ordered ZnSe₀.₅Te₀.₅ [R3m, rhombohedral] was studied in PET-OMat-S+D3(BJ) (machine-learned potential), where its volume equals 25 Å³ per atom.
Sr₂Na₂CS [P6̄, hexagonal] (-1.5% uniaxial strain along [0001]) was studied in DFT-PBEsol, where its volume equals 21 Å³ per atom.
magnesium titanate [P4mm, tetragonal] (at 5 GPa) was studied in MACE-MPA-0 (machine-learned potential), where its volume equals 12 Å³ per atom. When MgTiO3 (R-3) at ambient pressure is measured, the volume is 10.25 Å³/atom (diffraction).
Within PET-OMat-S (machine-learned potential), VGaCu₂Se₄ [I4̄, tetragonal] is found to have a volume of 22 Å³ per atom.
Within revTPSS, Si₂CGe [Pmn2₁, orthorhombic] is found to have a volume of 15 Å³ per atom.
Within SevenNet-l3i5 (machine-learned potential), cubic BaZrO3 [Pm-3m] (started as Pm-3m) is found to have a volume of 15 Å³ per atom. Experimentally, it has a volume of 14.73 Å³/atom (diffraction).
Al₆Ru₃Ti [Amm2, orthorhombic] was studied in DFT-PBEsol, where its volume equals 14 Å³ per atom.
Sn₇SSe₃Te₃ [Cm, monoclinic] was studied in DFT-PBEsol, where its volume equals 28 Å³ per atom.
ordered In₀.₃₇₅Ga₀.₃₇₅Al₀.₂₅N [Cm, monoclinic] (-1.5% biaxial strain in the (100) plane) was studied in GFN1-xTB (tight binding), where its volume equals 14 Å³ per atom.
δ-TaN [Fm-3m] was studied in DFT-PBEsol, where its volume equals 11 Å³ per atom. As measured, TaN (P6/mmm) has a volume of 11.31 Å³/atom (diffraction).
Within DFT-PBE, Sn₂CuAu [C2/m, monoclinic] is found to have a volume of 22 Å³ per atom.
GaSc3O6 [R-3] (at 3 GPa) was studied in DFT-PBE, where its volume equals 12 Å³ per atom.
Al₃LuO₆ [R3, rhombohedral] was studied in DFT-PBEsol, where its volume equals 9 Å³ per atom.
ordered Ge₀.₅Si₀.₅O₂ [C222₁, orthorhombic] (+1% biaxial strain in the (001) plane) was studied in MACE-MPA-0 (machine-learned potential), where its volume equals 16 Å³ per atom.
Ni₄B₃ [Pnma, orthorhombic] (-1.6% biaxial strain in the (010) plane) was studied in PET-OMAD-S (machine-learned potential), where its volume equals 8 Å³ per atom. Experiment gives unstrained Ni4B3 (Pnma) a volume of 8.36 Å³/atom (diffraction).
Within DFT-r2SCAN, stishovite (silica) (at 4 GPa) is found to have a volume of 8 Å³ per atom. Experiment gives SiO2 (P42/mnm) at ambient pressure a volume of 7.75 Å³/atom (diffraction).
Within DFT-PBE, aluminum phosphide [Pa3̄, cubic] is found to have a volume of 19 Å³ per atom.
Within DFT-PBE, Ga₅N₂P₂As [R3m, rhombohedral] (+1% uniaxial strain along [0001]) is found to have a volume of 18 Å³ per atom.
In3As2Sb [P3m1] was studied in r²SCAN+D3(BJ), where its volume equals 30 Å³ per atom.
delafossite CuAlO2 [R-3m] was studied in PBE+D3(BJ), where its volume equals 10 Å³ per atom. As measured, it has a volume of 10.04 Å³/atom (diffraction).
Within DFT-PBE, PtPd₃Ge₂Si₂ [Pm, monoclinic] is found to have a volume of 16 Å³ per atom.
Within DFT-PBEsol, ordered CuTe₀.₅Se₀.₅ [P6̄m2, hexagonal] is found to have a volume of 22 Å³ per atom.
Si₃CGe₂ [P3m1, trigonal] (+3% biaxial strain in the (0001) plane) was studied in DFT-PBEsol, where its volume equals 18 Å³ per atom.
Within PW91, SnHfO₄ [Cmmm, orthorhombic] is found to have a volume of 13 Å³ per atom.